{"compound": "In8Ag3Au", "space_group": "Pm-3m, cubic", "method": "GGA-PBEsol", "cell volume per atom [Å³ per atom]": 23.5}
{"compound": "BiHgBaRb", "space_group": "F-43m, cubic", "method": "HSE06 hybrid DFT", "cell volume per atom [Å³ per atom]": 39.6}
{"compound": "NiRbBr3", "space_group": "P6_3/mmc, hexagonal", "method": "GGA-PBEsol", "remark": "not the ground state", "cell volume per atom [Å³ per atom]": 27.9, "measured": "volume 28.40 Å³/atom (diffraction)"}
{"compound": "Ni", "method": "GGA-PBEsol", "cell volume per atom [Å³ per atom]": 10.4, "measured": "volume 10.94 Å³/atom (diffraction)"}
{"compound": "BC2V6", "space_group": "R-3", "method": "r²SCAN-L", "cell volume per atom [Å³ per atom]": 11.0}
{"compound": "In2GaAs2Sb", "space_group": "C2/m", "method": "PET-OMAD-S (machine-learned potential)", "cell volume per atom [Å³ per atom]": 22.8}
{"compound": "Ga2CaGe", "space_group": "P4/mmm, tetragonal", "method": "r2SCAN meta-GGA", "cell volume per atom [Å³ per atom]": 20.0}
{"compound": "Ru4OsCrV6", "space_group": "Immm, orthorhombic", "method": "r2SCAN meta-GGA", "cell volume per atom [Å³ per atom]": 13.2}